Simulation summary

formula; symmetry; system; functional; volume [Å³/atom]; experiment
LiF; No. 194; -; r2SCAN+rVV10; 9.2; LiF (Fm-3m): volume 8.17 Å³/atom (diffraction)
RbMnTe2; I-4m2; -; r²SCAN; 35.5; -
MgIr3; No. 194; -; GGA-PBE; 14.8; -
PtPo2I6; P-1; -; r2SCAN+rVV10; 39.7; -
FeVO4; No. 216; -; r2SCAN+U; 23.1; FeVO4 (Cmcm): volume 11.86 Å³/atom (diffraction)
TlAu3Te2; P-3m1; -; r2SCAN+rVV10; 30.2; -
BaSn2; No. 164; -; GGA-PBE; 36.4; volume 34.65 Å³/atom (293 K, diffraction)
CuCoTiO4; No. 74; -; r²SCAN; 10.7; -
AgSH; Ama2; -; r²SCAN; 17.8; -
Li7Mo8O16; Cm; -; r2SCAN+U; 10.6; -
CeTh3O8; No. 65; -; r²SCAN; 14.3; -
ScCoH6; No. 12; -; r²SCAN; 6.5; -
CuNi3O4; No. 12; -; r2SCAN+U; 9.3; -
SrBiO2Br; No. 107; -; r2SCAN+rVV10; 20.7; SrBiO2Br (Cmcm): volume 20.88 Å³/atom (diffraction)
Cs2PdTeO5; No. 6; -; GGA-PBE; 24.8; -
Mg3B2N4; No. 164; -; r²SCAN; 11.9; -
Bi2CoO6; No. 136; -; r2SCAN+U; 12.7; -
ilmenite-type CoMnO3; -; -; r²SCAN; 9.5; -
BiInS3; No. 62; -; r2SCAN+rVV10; 23.9; -
LaSbF8; P-1; -; r²SCAN; 21.1; -
LiRu4B4; No. 86; no spin; r²SCAN; 11.8; -
WMn6Ir6; I4/mmm; -; r²SCAN; 14.0; -
BaHgSe2; Pbcm; -; r2SCAN+rVV10; 30.5; BaHgSe2 (Pmc21): volume 30.76 Å³/atom (153 K, diffraction)
AgTaS2; No. 186; -; r²SCAN; 18.1; -